Calculated properties

Experiment gives KNbO3 (Amm2) at ambient pressure a volume of 12.94 Å³/atom (diffraction).
Task: estimate the DFT-r2SCAN result for orthorhombic perovskite KNbO$_{3}$ (external pressure of 2.5 GPa).
Answer: volume per atom 12.8 Å^3/atom

Task: estimate the PET-OMat-S (machine-learned potential) result for Ge$_{3}$Pb (space group P$\bar{4}$m2) (biaxial ε$_{∥}$ = +1%, (110) plane).
Answer: volume per atom 28.8 Å^3/atom

When unstrained O3RuSr (Pnma) is measured, the volume is 12.08 Å³/atom (diffraction).
Task: estimate the DFT-r2SCAN result for O$_{3}$RuSr (space group I4/mcm) (biaxial ε$_{∥}$ = +1.2%, (100) plane).
Answer: volume per atom 12.3 Å^3/atom

Experimentally, C14H12F12I2N2 (P-1) has a volume of 12.08 Å³/atom (90 K, diffraction).
Task: estimate the HSE06+D3(BJ) result for C$_{14}$H$_{12}$F$_{12}$I$_{2}$N$_{2}$ (space group P$\bar{1}$).
Answer: volume per atom 12.2 Å^3/atom

Task: estimate the OFR2 result for AlCo$_{7}$ (space group Fm$\bar{3}$m).
Answer: volume per atom 10.7 Å^3/atom

Q: What does DFT-r2SCAN give for Pt$_{5}$RhRu$_{4}$ (space group P4/mmm)?
A: The volume per atom is 14.4 Å^3/atom.

Q: What does DFT-PBEsol give for KTlCdZrS4 (space group I222)?
A: The volume per atom is 24.5 Å^3/atom.

Task: estimate the DFT (LDA) result for HgMg$_{3}$SSe$_{3}$ (space group Pm).
Answer: volume per atom 25.7 Å^3/atom

Q: What does PET-OMat-S (machine-learned potential) give for AlAu$_{5}$ (space group P4/mmm)?
A: The volume per atom is 17.6 Å^3/atom.

Task: estimate the MS-PBEl result for Al$_{4}$NbRu$_{5}$ (space group P4/mmm) (external pressure of 5 GPa).
Answer: volume per atom 13.6 Å^3/atom

Task: estimate the DFT-r2SCAN result for FePd3 (space group Pmmn) (spins parallel).
Answer: volume per atom 14.4 Å^3/atom

Task: estimate the r²SCAN+rVV10 result for Ba$_{2}$SeTe (space group P4/mmm).
Answer: volume per atom 34.3 Å^3/atom

Q: What does HISS give for B$_{3}$CNi$_{8}$ (space group P422) (biaxial ε$_{∥}$ = +2.4%, (110) plane)?
A: The volume per atom is 8.6 Å^3/atom.

Task: estimate the rVV10 result for MnP$_{2}$SrV (space group I$\bar{4}$m2) (remark: doubtful).
Answer: volume per atom 18.5 Å^3/atom

Q: What does DFT-PBEsol give for Ge$_{4}$Nb$_{4}$TaTi (space group P4/m) (biaxial ε$_{∥}$ = +1.5%, (110) plane)?
A: The volume per atom is 16.5 Å^3/atom.

Task: estimate the DFT-r2SCAN result for Si5Ge6C (space group Pm).
Answer: volume per atom 19.6 Å^3/atom

Q: What does SevenNet-0 (machine-learned potential) give for HfIrPd (space group Cmcm) (remark: doubtful: it relaxed to a cell whose proportions differ from the given one's by over 8%)?
A: The volume per atom is 16.9 Å^3/atom.

Task: estimate the rVV10 result for NbS$_{3}$SeW (space group P3m1).
Answer: volume per atom 20.0 Å^3/atom

Q: What does CHGNet 0.3.0 (machine-learned potential) give for Nb$_{2}$NiPt (space group P2/m) (remark: doubtful: this method may have relaxed the cell to another structure than the given one)?
A: The volume per atom is 15.9 Å^3/atom.

Task: estimate the DFT-PBEsol result for AlGaS2Te (space group Pmm2).
Answer: volume per atom 25.2 Å^3/atom

Task: estimate the r²SCAN-L result for C$_{4}$HfSi$_{2}$Ti (space group P3m1).
Answer: volume per atom 12.4 Å^3/atom

Q: What does DFT (LDA) give for AuP$_{2}$Pd (space group P$\bar{3}$m1) (external pressure of 2 GPa)?
A: The volume per atom is 16.2 Å^3/atom.

Q: What does DFT (LDA) give for GaSeS (space group P-1)?
A: The volume per atom is 21.7 Å^3/atom.

Task: estimate the DFT-HSE06 result for Hg$_{4}$Pb$_{2}$SSe$_{5}$ (space group P3m1).
Answer: volume per atom 31.8 Å^3/atom

Q: What does HISS+SOC give for C$_{2}$Ga$_{2}$TiZr$_{3}$ (space group P3m1)?
A: The volume per atom is 15.9 Å^3/atom.

Measurements on unstrained IrSi (Pnma) find a volume of 13.99 Å³/atom (diffraction).
Q: What does PET-OMat-S (machine-learned potential) give for IrSi (space group P2$_{1}$/c) (biaxial ε$_{∥}$ = +1.2%, (001) plane)?
A: The volume per atom is 14.3 Å^3/atom.

Q: What does HSE12 give for GeHf$_{3}$Si$_{5}$ (space group C2)?
A: The volume per atom is 16.2 Å^3/atom.

Task: estimate the DFT-r2SCAN result for AlAu$_{2}$Cu$_{2}$Ga$_{3}$Ta$_{16}$ (space group I422) (external pressure of 3 GPa).
Answer: volume per atom 16.8 Å^3/atom

Task: estimate the DFT-HSE06 result for Al$_{2}$FeSr (space group P2$_{1}$/m).
Answer: volume per atom 22.9 Å^3/atom

Measurements on unstrained AlNi (Pm-3m) find a volume of 11.96 Å³/atom (diffraction).
Q: What does MACE-MPA-0 (machine-learned potential) give for AlNi (space group C2/m) (biaxial ε$_{∥}$ = -3%, (001) plane)?
A: The volume per atom is 12.6 Å^3/atom.

Task: estimate the DFT-PBEsol result for CN$_{4}$Ta$_{3}$W$_{2}$ (space group P3m1).
Answer: volume per atom 10.5 Å^3/atom

Q: What does PET-MAD-S 1.6+D3(BJ) (machine-learned potential) give for Br$_{2}$CsI (space group P6$_{3}$/mmc) (remark: doubtful: it relaxed to a cell whose proportions differ from the given one's by over 8%)?
A: The volume per atom is 60.8 Å^3/atom.